Simulation summary

Measurements on SrSO4 (Pnma) find a formation enthalpy of -1453.1 kJ/mol (298 K). celestite (SrSO4) was studied in BEEF-vdW, where its formation enthalpy equals -2.23 eV atom⁻¹.
stibnite-type Bi2S3 was studied in r2SCAN+rVV10 (remark: of the electrons alone, at long wavelengths), where its RI equals 3.45 and its birefringence δ equals 0.512.
Within revPBE, FeSiO3 in Pbca is found to have a Fe spin moment of 3.27 μB.
As measured, HfB2 (P6/mmm) has a bulk modulus of 210 GPa (298 K, derived from measured Young's and shear moduli; common value for TiB2, ZrB2 and HfB2). hexagonal HfB2 was studied in PBEsol, Reuss's bound at 300 K, on the crystal relaxed again in that, where its bulk modulus K equals 253 GPa.
When K2SO4 (Pnma) is measured, the shear modulus is 17.4 GPa, the Young's modulus is 44.1 GPa and the Poisson's ratio is 0.27. Within r2SCAN0, K2SO4 in Pnma is found to have a G_iso of 18.8 GPa, an E_iso of 47.8 GPa, an isotropic Poisson ratio ν of 0.273, an elastic stiffness coefficient c11 of 64.8 GPa, an elastic stiffness coefficient c12 of 23.8 GPa and an elastic stiffness coefficient c13 of 22.2 GPa.
tetragonal LaCoGe3 in #107 was studied in PBE+D3, where its longitudinal sound speed equals 4.94 km/s, its S-wave velocity VS equals 2.82 km/s and its characteristic Debye temperature Θ equals 354 K.
In the lab, CsYCdSe3 (Cmcm) shows an optical gap of 2.54 eV (for light along the 11.1 Å axis, at an unstated temperature, by optical absorption, on a single crystal). Within HISS, orthorhombic CsYCdSe3 in #63 (structure from r2SCAN with the rVV10 vdW correction) is found to have a calculated minimum direct energy gap of 3.55 eV.
In experiments on NaCaB5O6(OH)6·5H2O (P-1), the volume is 8.61 Å³/atom (diffraction). triclinic NaCaB5O6(OH)6·5H2O in #2 was studied in PBEsol, where its average volume per atom equals 8.2 Å^3/atom.